Simulation summary

At the r2SCAN level, BaCaMg2In2 (space group P-3m1) shows a volume of 31.3 Å³ per atom.
According to LDA, tetragonal Nb5Fe (space group P4/mmm, No. 123) (+1.6% biaxial strain in the (001) plane) has a volume of 16.4 Å³ per atom.
According to r2SCAN, tetragonal BeCu2SiTe4 (space group I-4, No. 82) has a volume of 25.0 Å³ per atom.
At the SevenNet-l3i5 (machine-learned potential) level, Sr2RhGa (space group R3m) shows a volume of 34.2 Å³ per atom.
At the LDA level, tetragonal GeSi3 (space group P-4m2, No. 115) (at 6 GPa) shows a volume of 19.3 Å³ per atom.
At the MACE-MPA-0 (machine-learned potential) level, Ba2SiGeO6 (space group P21) shows a volume of 17.3 Å³ per atom.
According to MACE-MPA-0 (machine-learned potential), monoclinic Ta3NbAu (space group Cm, No. 8) has a volume of 18.0 Å³ per atom.
According to optB88-vdW, orthorhombic MgHfAg4 (space group Cmmm, No. 65) (at 6 GPa) has a volume of 17.3 Å³ per atom.
According to MACE-MPA-0 (machine-learned potential), HgZn3SSe3 (space group P3m1) has a volume of 24.4 Å³ per atom.
At the vdW-DF-cx level, rhombohedral RbBrCl2 (space group R-3m, No. 166) shows a volume of 30.4 Å³ per atom.
According to PET-OMAD-S (machine-learned potential), rhombohedral SnHg4Se2Te3 (space group R3m, No. 160) has a volume of 25.9 Å³ per atom.
At the MACE-MPA-0 (machine-learned potential) level, Hf2Au3Zn (space group P4mm) shows a volume of 18.4 Å³ per atom.
At the PBEsol level, rhombohedral CaPtCu2 (space group R3m, No. 160) shows a volume of 18.6 Å³ per atom.
According to PBEsol, SrSiO3 (space group Pm-3m) has a volume of 9.8 Å³ per atom. Experiment gives SrSiO3 (C2/c) a volume of 14.87 Å³/atom (293 K, diffraction).
According to LDA, cubic Ca4Pt (space group Pm-3m, No. 221) has a volume of 33.5 Å³ per atom.
According to PET-OMat-S (machine-learned potential), Hf6Nb2VIn3 (space group Cmmm) has a volume of 20.8 Å³ per atom.
At the PBEsol level, trigonal Zn2STe (space group P3m1, No. 156) (+2% uniaxial strain along [11-20]) shows a volume of 23.6 Å³ per atom.
According to rVV10, trigonal MoBr6 (space group P-31m, No. 162) (at 1.5 GPa) has a volume of 27.2 Å³ per atom.
At the LDA+U level, orthorhombic CdHg3STe3 (space group Amm2, No. 38) shows a volume of 31.1 Å³ per atom.
According to r2SCAN+SOC, tetragonal Ba3PtO4 (space group I4/mmm, No. 139) (+0.5% biaxial strain in the (001) plane) has a volume of 18.4 Å³ per atom.
At the LDA level, orthorhombic Ge2Sn4SiC (space group Amm2, No. 38) (+1.6% uniaxial strain along [100]) shows a volume of 23.9 Å³ per atom.
At the PET-OMAD-S (machine-learned potential) level, In3SbTe2 (space group Immm) shows a volume of 28.4 Å³ per atom.
At the r2SCAN+SOC level, trigonal BaCaAg2As2 (space group P-3m1, No. 164) (+2% biaxial strain in the (11-20) plane) shows a volume of 25.6 Å³ per atom.
At the PET-OMat-S (machine-learned potential) level, orthorhombic Rb2AuBi (space group Cmcm, No. 63) shows a volume of 41.5 Å³ per atom.